Computed values

Within PBEsol, Ru2SiP (space group P4/mmm) (remark: doubtful) is found to have an average electron speed at the Fermi level of 4.602 10⁵ m/s. TiSi4C5 (space group I-4) was studied in PET-MAD-S 1.6 (machine-learned potential) (remark: without LO-TO splitting), where its highest optical phonon frequency at Γ equals 840 cm-1. Within PBEsol, B3N2P (space group I-4m2) (at 3 GPa) is found to have a lowest Γ-point phonon frequency excluding acoustic modes (imaginary reported as negative) of 349.4 cm-1. Within PET-MAD-S 1.6 (machine-learned potential), Na3WO3F3 (space group R3) (+2.4% uniaxial strain along [0001], other dimensions held) is found to have an E_strain of 1.704 meV atom⁻¹ and a uniaxial stress (tension positive) of 1.679 GPa. Be3Zn3S5Se (space group P3m1) (+1% biaxial strain in the (0001) plane) was studied in PBEsol, where its volume equals 17 Å^3/atom. Within WC, V3CuAg (space group Cmcm) is found to have a calculated E_gap of 0.0 eV. When AgNCO (Cmcm) is measured, the optical gap is 4.0 eV (optical). AgNCO (space group Cmcm) was studied in HSE06+D3, where its calculated E_gap equals 3.6 eV. Cs5HBr4 (space group I4/m) was studied in r2SCAN, where its volume equals 46 Å^3/atom. Within r2SCAN, Lu6As2PSb3 (space group C2/m) is found to have a heat of formation of -1.4 eV per atom. Within WC, TaNbAs4 (space group Cm) (-3% uniaxial strain along [001]) is found to have a volume of 18 Å^3/atom. Within r2SCAN, Sc2S2Te (space group Immm) is found to have a CBM effective mass of 0.71 m₀. Within HSE06, MgCd2SSe2 (space group P3m1) is found to have a calculated min. direct gap of 1.777 eV.